Computed values

crystal  space group  case  theory  remark  result  experiment
YHTe  P-6m2  temperature: 300, carriers: holes, doping: 19  r²SCAN  -  AMSET hole mobility along the second-best axis at 300 K 485 cm²/Vs; polar optical phonon (POP) fraction of intrinsic hole scattering at 300 K 99 %; 1/τ_POP (holes, pure crystal, 300 K) 20.8 per ps; hole mobility at p = 10¹⁹ cm⁻³ and 300 K (AMSET) 253 cm²/Vs; AMSET electrical conductivity at 300 K for a hole concentration of 10¹⁹ cm⁻³ 406 S/cm; figure of merit zT at 300 K and optimal hole doping, using an assumed value of κl 0.22  -
RhLi2Sb  F-43m  -  r2SCAN+rVV10  -  ΔEf -0.58 eV per atom  -
Hg3AgTe3I  Cm  -  r²SCAN  -  net magnetic moment μ 0.00 μB/atom  -
Au4Mg2Ba  I4/mmm  -  r²SCAN  -  atomic volume 21.6 Å3/atom  -
NbSBr2  C2  -  DD-r2SCANH with spin-orbit coupling  -  offset of the lowest direct gap above the band gap computed with DD-r²SCANH 0.05 eV  -
La4As3  I-43d  -  a learned potential, Reuss's bound at 300 K, on a structure that the potential relaxed and DFT didn't  -  KR (300 K, MLIP) 67.9 GPa  -
In2BeF4  P21/m  -  r²SCAN  -  atomic volume 17.8 Å3/atom  -
CsSiBr3  R-3m  -  r2SCAN+rVV10  -  theoretical density 3.42 g/cm³; energy of cohesion 3.08 eV per atom  -
RaSbO3  Fm-3m  -  r²SCAN  -  low-frequency dielectric constant 60.7  -
Bi2SeS2  P-3m1  -  r²SCAN  without LO-TO splitting  highest phonon wavenumber at q = 0 (without LO–TO splitting) 256 cm-1  -
suolunite (Ca2Si2O5(OH)2·H2O)  Fdd2  -  r2SCAN, static, by perturbation theory  -  directional maximum of static d_SHG for like polarizations 0.80 pm/V; d_powder(ω = 0) 0.49 pm/V  -
SbBO4  I-4  -  r²SCAN  -  effective mass of electrons 0.63 m₀  -
KLiS  P4/nmm  -  HSE  -  calculated min. direct gap 4.18 eV; theoretical density 2.01 g/cm³; energy relative to competing phases -30 meV atom⁻¹  -
AlY3O  Pm-3m  -  r²SCAN  -  net magnetic moment μ 0.00 μB/atom  -
Pb2CaSrS4  P4mm  carriers: both  a calculation of masses (PBEsol's bands fitted to HSE06's, with spin-orbit coupling)  -  Nv*K* for holes (HSE06) 9.5; assured Nv*K* for holes (HSE06) 9.5; smallest HSE06-calculated vertical energy distance from the hole band to the next band near the VB edge 0.04 eV  -
LiUSiO5  Aem2  -  r²SCAN  -  atomic volume 13.0 Å3/atom  -
Hg2SeBr2  I-4m2  -  a calculation of effective masses (r2SCAN on HSE06+D3's structure, without spin-orbit coupling)  -  average effective mass of holes 0.86 m₀; DOS effective mass of electrons mde 0.14 m₀; lightest principal electron mass 0.13 m₀; maximum directional electron effective mass 0.19 m₀; energy of the next band above the CBM at the same k-point, relative to the CBM 2.87 eV; hole density-of-states effective mass 1.68 m₀  -
Cs3TlF6  Ia-3d  -  a learned potential, on a structure that the potential relaxed and DFT didn't  -  V_MLIP (MLIP-relaxed geometry, not DFT-relaxed) 24.48 Å3/atom; formation energy from a machine-learning potential on its own relaxed structure without DFT relaxation -2.538 eV per atom; MLIP energy above competing phases (MLIP-relaxed structure, no DFT relaxation) 68 meV atom⁻¹  Cs3TlF6 (I4/mmm): volume = 22.22 Å³/atom (diffraction)
CuLi2Br2Cl  Cmc21  -  r2SCAN+rVV10  -  theoretical density 3.40 g/cm³; energy relative to competing phases 36 meV atom⁻¹; energy of cohesion 3.31 eV per atom  -
PdNb9  Cmmm  -  r2SCAN+rVV10  -  net magnetic moment μ 0.00 μB/atom  -
Ba2ZrSnO6  Fm-3m  -  r2SCAN with independent particles and G0W0's gap  -  independent-particle electronic dielectric constant 3.82; Abbe number Vd 49.1; variation of the optical absorption onset with polarisation 0.00 eV; absorption coefficient at 230 nm 0.00 per μm  -
Hg2Sb3Cl  C2/c  -  r²SCAN  -  high-frequency dielectric constant 12.60  -
Pt2ZnGa2Si  P-4m2  -  GGA-PBEsol  -  calculated band gap 0.00 eV  -
cesium metaarsenite (CsAsO2)  P-4  -  r²SCAN  -  ΔEf -1.61 eV per atom  -
YCa2KO4  Fmm2  -  r²SCAN  -  ΔEf -2.97 eV per atom  -
Sn4Br7Cl  Pm  -  r2SCAN+rVV10  -  net magnetic moment μ 0.00 μB/atom  -
Th2La  I4/mmm  -  linear response in PBEsol  -  total EPC strength 1.15  -
Sb2SeS2  P3m1  -  r²SCAN  -  theoretical density 4.83 g/cm³; energy relative to competing phases 57 meV atom⁻¹; energy of cohesion 2.95 eV per atom  -
PaTaC2  R-3m  -  PBEsol with the coupling to phonons  -  electronic specific heat coefficient γ 4.97 mJ/(mol K²)  -
Ag4SrNa  F-43m  -  isotropic Eliashberg theory in PBEsol  -  isotropic Migdal–Eliashberg critical temperature 0.0 K  -
Zn2BaGe2  I4/mmm  -  r²SCAN  -  theoretical density 6.35 g/cm³; energy of cohesion 2.99 eV per atom; DOS at the Fermi level 0.155 per eV per atom  -
SrP  P-62m  -  r²SCAN  -  effective mass of electrons 0.34 m₀  -